Crystal  Symmetry  Case  Method  Remark  Result  measured
sinoite (Si2N2O)  -  +0.5% biaxial strain in the (001) plane  PBE  -  lattice parameter a 9.011 Å; unit cell dimension b 5.577 Å; unit-cell parameter c 4.891 Å; theoretical density 2.707 g/cm³; ⟨d_NN⟩ 1.680 Å; minimum distance from Si to its nearest neighbors 1.643 Å  Si2N2O (Cmc21): a = 8.891, b = 5.478, c = 4.83 Å (diffraction, on the paper's own axes); unstrained Si2N2O (sinoite, Cmc21): density 2.84 g/cm³
CsMn2P2  I4/mmm  -  PBE  -  net magnetic moment μ 0.70 μB/atom  -
L10 AuAg  -  +0.5% biaxial strain in the (100) plane  PBE  -  electronic DOS in a window of about ±0.2 eV centered on the Fermi energy 0.247 states/eV per atom; ⟨v_F⟩ 11.47 10⁵ m/s; strain energy E_s 0.491 meV/atom; mean in-plane normal stress in the tension-positive convention 0.922 GPa  -
PbSnSTe  R3m  -1% biaxial strain in the (0001) plane  PBEsol  -  strain energy E_s 1.291 meV/atom; mean in-plane normal stress in the tension-positive convention -0.749 GPa  -
AgNiPCl  R3m  on the lattice of AgNiPBr  r2SCAN  doubtful: the average over energy may be far from the value at the Fermi level itself, and can even change the other way  electronic DOS in a window of about ±0.2 eV centered on the Fermi energy 0.630 states/eV per atom  -
GaP  R-3m  at 12 GPa  LDA  without LO-TO splitting  ω_max(Γ) 526 cm⁻¹  GaP (zinc blende, F-43m) at ambient pressure: highest zone-centre phonon 367 cm⁻¹ (Raman spectroscopy)
ScGaSb2  R-3m  -  PBE  -  calculated bandgap energy 0.00 eV  -
CoAgCu2  P2/m  -  EAM (force field)  -  G_H 31.23 GPa; VRH-averaged elastic modulus E 86.53 GPa; ν_VRH 0.386; polycrystalline P-wave velocity 4.278 km/s; polycrystalline shear wave velocity 1.846 km/s; Debye temperature from elastic constants 262.0 K  -
HfZrNi2Si4  Pm  -3% biaxial strain in the (001) plane  RPBE  -  electronic DOS in a window of about ±0.2 eV centered on the Fermi energy 0.250 states/eV per atom  -
ordered Ga0.5Al0.5Sb  P3m1  -0.75% uniaxial strain along [11-20]  PBE+D3  -  calculated minimum vertical band gap 0.415 eV  -
Sr2ZrRuO6  P4/mmm  at 8 GPa  RPBE  doubtful  electronic DOS in a window of about ±0.2 eV centered on the Fermi energy 0.341 states/eV per atom; maximum local spin moment 1.088 Bohr magnetons  -
PbZrO3  Amm2  at 6 GPa  PBEsol  -  lattice parameter a 4.063 Å; unit cell dimension b 5.807 Å; unit-cell parameter c 5.884 Å; theoretical density 8.287 g/cm³; ⟨d_NN⟩ 2.079 Å; minimum distance from Zr to its nearest neighbors 1.997 Å  PbZrO3 (Pbam) at ambient pressure: density 8.3 g/cm³; PbZrO3 (Amm2): a = 4.134, b = 5.89, c = 5.897 Å (diffraction, on the paper's own axes)
epsilon-Hf3N2  -  +1% uniaxial strain along [0001]  PBE  -  volume per atom 14.0 Å^3/atom  -
AgCrSeTe  R3m  +1.5% biaxial strain in the (0001) plane  LDA  -  net magnetic moment μ 0.75 μB/atom  -
B2NP  P-6m2  -  PBE  -  calculated bandgap energy 0.41 eV  -
Al4Sb3As  Amm2  -0.8% biaxial strain in the (001) plane  PBE  -  strain energy E_s 1.004 meV/atom; mean in-plane normal stress in the tension-positive convention -0.690 GPa  -
PbZn5S3Se3  P3m1  -  PBEsol  -  CBM effective mass 0.84 m_e  -
beta1-Ni3Si  -  -  MACE-MPA-0 (machine-learned potential)  -  G_H 96.78 GPa; VRH-averaged elastic modulus E 251.7 GPa; elastic tensor component C11 292.1 GPa; elastic tensor component C12 169.1 GPa; elastic tensor component C44 131.2 GPa; ν_VRH 0.300  Young's modulus 139.3 GPa
NaLaO2  I41/amd  -  MACE-MPA-0 (machine-learned potential)  -  lowest ω_opt(Γ) (< 0 if imaginary) 85.05 cm⁻¹  -
Pb2SnI6  P3m1  -  rev-vdW-DF2  -  lattice parameter a 4.541 Å; unit-cell parameter c 21.12 Å; theoretical density 5.700 g/cm³; ⟨d_NN⟩ 3.234 Å; minimum distance from Sn to its nearest neighbors 3.210 Å; longest Sn–X distance (X = first-shell neighbor) 3.210 Å  -
B2 RhAl  Pm-3m  -  SevenNet-l3i5 (machine-learned potential)  without LO-TO splitting  ω_max(Γ) 251 cm⁻¹  -
NaLiNbO2  P3m1  -  SevenNet-l3i5 (machine-learned potential)  doubtful: it includes the strain energy of another functional's geometry  enthalpy of formation -1.61 eV per atom  -
PbSnTe2  P4/mmm  -  PBE  -  elastic tensor component C44 15.44 GPa; ν_VRH 0.231; polycrystalline P-wave velocity 3.243 km/s; polycrystalline shear wave velocity 1.919 km/s; Debye temperature from elastic constants 195.4 K  Pb0.50Sn0.50Te (alloy, NaCl structure, Fm-3m): Debye temperature 181.7 K (from elastic constants, from room-temperature elastic constants)
CsLaAl2Ge2  Pmm2  -  r2SCAN  doubtful: it includes the strain energy of another functional's geometry  enthalpy of formation -0.26 eV per atom  -